First-principles data

Ni2Al5 (R-3m), (0001)-plane biaxial strain: +0.8% by PET-OMat-S (machine-learned potential) → E_strain 1.153 meV/atom, mean in-plane normal stress in the tension-positive convention 1.644 GPa
Mn2P2O7 (P21/c) by RPBE (remark: not the ground state) → average electron effective mass 3.50 m_e
MgCd (Pm-3m) by r2SCAN+rVV10 (remark: doubtful) → mean Fermi speed 12.87 10⁵ m/s
Cs2CdSnCl6 (P4/mmm) by PET-OMAD-S (machine-learned potential) → heat of formation -1.50 eV/atom
Ge2CO2 (I-4m2), (001)-plane biaxial strain: +0.5% by PBE+D3 → atomic volume 12.4 A^3/atom
K2OsI5Br (I4mm) by DFT (PBEsol) → density of states within about 0.2 eV of the Fermi energy 0.584 states/eV per atom, spin polarization P close to the Fermi level -96.91 %, largest atomic spin magnetic moment 1.388 μB
MnP-type IrSi (Pnma) by DFT (r2SCAN) (remark: without LO-TO splitting) → highest-frequency Γ mode without LO–TO splitting 434 cm^-1
perovskite BaSnO3, [110] axis strained uniaxially by -0.75% by rigid-ion Morse (force field) → atomic volume 14.0 A^3/atom; vs experiment: unstrained BaSnO3 (Pm-3m): volume 13.87 Å³/atom (diffraction)